{"compound": "C₆H₁₂K₂MnN₈O₁₆", "space_group": "P1̄, #2", "method": "r²SCAN+U+rVV10", "pressure derivative of the band gap [meV/GPa]": -128, "theoretical bandgap volume deformation potential α_V [eV]": 3.35, "theoretical a_V (lowest direct gap) [eV]": 3.29, "volume dependence of the magnetic moment, ∂ln m/∂ln V": -0.01, "incompressibility K [GPa]": 26.2}
{"compound": "Tb₃ONSe₂", "space_group": "C2/m, #12", "method": "r²SCAN", "remark": "4f levels left out", "pressure derivative of the band gap [meV/GPa]": -32.7, "theoretical bandgap volume deformation potential α_V [eV]": 2.49, "theoretical a_V (lowest direct gap) [eV]": 2.26, "incompressibility K [GPa]": 76.0}
{"compound": "Ba₄Cu₃SnO₉", "space_group": "Pm3̄n, #223", "method": "r²SCAN", "pressure derivative of the band gap [meV/GPa]": 8.2, "theoretical bandgap volume deformation potential α_V [eV]": -1.00, "theoretical a_V (lowest direct gap) [eV]": -3.36, "volume dependence of the magnetic moment, ∂ln m/∂ln V": 0.21, "incompressibility K [GPa]": 123}
{"compound": "BaSiSe₃", "space_group": "C2/m, #12", "method": "r²SCAN+rVV10", "pressure derivative of the band gap [meV/GPa]": -64.4, "theoretical bandgap volume deformation potential α_V [eV]": 1.98, "theoretical a_V (lowest direct gap) [eV]": 3.30, "incompressibility K [GPa]": 30.7}
{"compound": "β′-As₂Te₃", "method": "r²SCAN+rVV10", "pressure derivative of the band gap [meV/GPa]": -229, "theoretical bandgap volume deformation potential α_V [eV]": 4.59, "theoretical a_V (lowest direct gap) [eV]": 5.08, "incompressibility K [GPa]": 20.1, "experiment": "As2Te3 (C2/m): bulk modulus = 24 GPa (powder, high-pressure X-ray diffraction)"}
{"compound": "SrBiF₅", "space_group": "C2/c, #15", "method": "r²SCAN", "pressure derivative of the band gap [meV/GPa]": 12.5, "theoretical bandgap volume deformation potential α_V [eV]": -0.92, "theoretical a_V (lowest direct gap) [eV]": -0.92, "incompressibility K [GPa]": 73.0}
{"compound": "Ca₂MnTaO₆", "space_group": "P2₁/m, #11", "method": "r²SCAN+U", "pressure derivative of the band gap [meV/GPa]": -16.5, "theoretical bandgap volume deformation potential α_V [eV]": 2.59, "theoretical a_V (lowest direct gap) [eV]": 2.52, "volume dependence of the magnetic moment, ∂ln m/∂ln V": 0.27, "incompressibility K [GPa]": 157}
{"compound": "Gd₂NBr₃", "space_group": "P1̄, #2", "method": "r²SCAN+rVV10", "pressure derivative of the band gap [meV/GPa]": -19.2, "theoretical bandgap volume deformation potential α_V [eV]": 0.67, "theoretical a_V (lowest direct gap) [eV]": 0.52, "volume dependence of the magnetic moment, ∂ln m/∂ln V": 0.01, "incompressibility K [GPa]": 34.7}
{"compound": "CaTi2O4", "space_group": "I41/a", "method": "r²SCAN+U", "pressure derivative of the band gap [meV/GPa]": -5.9, "theoretical bandgap volume deformation potential α_V [eV]": 0.87, "theoretical a_V (lowest direct gap) [eV]": 1.10, "volume dependence of the magnetic moment, ∂ln m/∂ln V": 0.38, "incompressibility K [GPa]": 147}
{"compound": "Ba4NiSbO8", "space_group": "Cmmm", "method": "r²SCAN+U", "pressure derivative of the band gap [meV/GPa]": 43.4, "theoretical bandgap volume deformation potential α_V [eV]": -4.41, "theoretical a_V (lowest direct gap) [eV]": -4.31, "volume dependence of the magnetic moment, ∂ln m/∂ln V": 1.19, "incompressibility K [GPa]": 102}
{"compound": "clinopyroxene ZnSiO₃", "space_group": "C2/c, #15", "method": "r²SCAN", "pressure derivative of the band gap [meV/GPa]": 28.8, "theoretical bandgap volume deformation potential α_V [eV]": -1.95, "incompressibility K [GPa]": 67.8, "experiment": "bulk modulus = 75 GPa (clinopyroxene HT-C2/c)"}
{"compound": "Cr2VS4", "space_group": "Cm", "method": "r²SCAN", "pressure derivative of the band gap [meV/GPa]": 5.4, "theoretical bandgap volume deformation potential α_V [eV]": -0.44, "theoretical a_V (lowest direct gap) [eV]": -1.07, "volume dependence of the magnetic moment, ∂ln m/∂ln V": 0.58, "incompressibility K [GPa]": 81.5}